DFT results

- rhombohedral ZnIn2S4 (R3m): PET-OMAD-S+D3(BJ) (machine-learned potential) atomic volume 22 Å³ per atom [measured: volume = 22.65 Å³/atom (diffraction)]
- niobium dioxide (Fmm2): HSE06+D3(BJ) atomic volume 12 Å³ per atom [measured: NbO2 (I41/a): volume = 11.68 Å³/atom (diffraction)]
- La₃Mg₄Lu (P4/mmm), +2.25% (001) biaxial strain: MACE-MPA-0 (machine-learned potential) atomic volume 30 Å³ per atom
- Mn₅CoNi (R3m), -1% (0001) biaxial strain: MEAM (force field) atomic volume 12 Å³ per atom
- BaPbO2 (P4/mmm): r²SCAN+rVV10 atomic volume 19 Å³ per atom
- W3TiC2Ge2 (P3m1): HSE06 hybrid DFT atomic volume 13 Å³ per atom
- TaAlW2Mo2 (I4/mmm): PET-OMat-S (machine-learned potential) atomic volume 16 Å³ per atom
- La₅BiSe₄ (I4/m): r2SCAN meta-GGA atomic volume 30 Å³ per atom
- Hf₅Se₃S (Cm): r2SCAN meta-GGA atomic volume 21 Å³ per atom
- B₄NP₂As (P3m1): PET-MAD-S 1.6 (machine-learned potential) atomic volume 11 Å³ per atom
- SnPb₇Se₄Te₄ (Pm): rev-vdW-DF2 atomic volume 32 Å³ per atom
- Co₆PdPt₃Ni₄ (P1): EAM (force field) atomic volume 12 Å³ per atom
- ZrNiSb (Cmcm): rev-vdW-DF2 atomic volume 21 Å³ per atom
- Al₆AsN₅ (P31m): HSE06 hybrid DFT atomic volume 12 Å³ per atom
- ordered IrSnSe₀.₅S₀.₅ (Pc), -2.4% (010) biaxial strain: DFT (PBEsol) atomic volume 19 Å³ per atom
- BaMgIn3 (I-4m2): DFT-LDA atomic volume 27 Å³ per atom
- tetragonal CaTiO3 (I4/mcm), +0.75% uniaxial strain along [110]: MACE-MPA-0 (machine-learned potential) atomic volume 12 Å³ per atom [measured: unstrained CaTiO3 (I4/mcm): volume = 11.76 Å³/atom (298 K, diffraction)]
- Y₂Ru₃Li (R3̄m): PET-OMat-S (machine-learned potential) atomic volume 18 Å³ per atom
- LaPtIn4Ga2 (P4/mmm), -3% biaxial strain in the (001) plane: DFT (PBEsol) atomic volume 22 Å³ per atom
- Pd₉InPb₂ (P3̄m1): DFT (PBEsol) atomic volume 16 Å³ per atom
- niobium disulfide (P6₃/mmc), initial space group P63/mmc: DFT-LDA atomic volume 18 Å³ per atom
- CsCdSb (P6₃mc): MACE-MPA-0 (machine-learned potential) atomic volume 46 Å³ per atom
- Fe₃Pd₂Pt₄Ni₃ (P2/m): EAM (force field) atomic volume 13 Å³ per atom
- ordered Sn₀.₅Ge₀.₅As (I4̄2d): DFT (PBEsol) atomic volume 24 Å³ per atom
- ScCo₂Ga₄ (R3̄m): optPBE-vdW atomic volume 15 Å³ per atom
- C20H16Cl4Cu4P4 (P-1): r²SCAN+D3(BJ) atomic volume 12 Å³ per atom
- Ti₅TaSiC₃ (P3m1): r2SCAN meta-GGA atomic volume 14 Å³ per atom
- GeSi₃C₃Sn (P3m1), uniaxial strain ε = -3% along [0001]: PET-MAD-S 1.6 (machine-learned potential) atomic volume 14 Å³ per atom
- Rh₂CoPtAl₄ (R3̄m), +1% (0001) biaxial strain: HSE06 hybrid DFT (remark: doubtful) atomic volume 13 Å³ per atom
- ordered In₀.₅Al₀.₅P₀.₅As₀.₅ (R3m): PET-OMat-S (machine-learned potential) atomic volume 25 Å³ per atom
- CrAg₃ (I4/mmm): r2SCAN meta-GGA atomic volume 17 Å³ per atom
- Zr3B2 (P4/mbm): r2SCAN meta-GGA atomic volume 15 Å³ per atom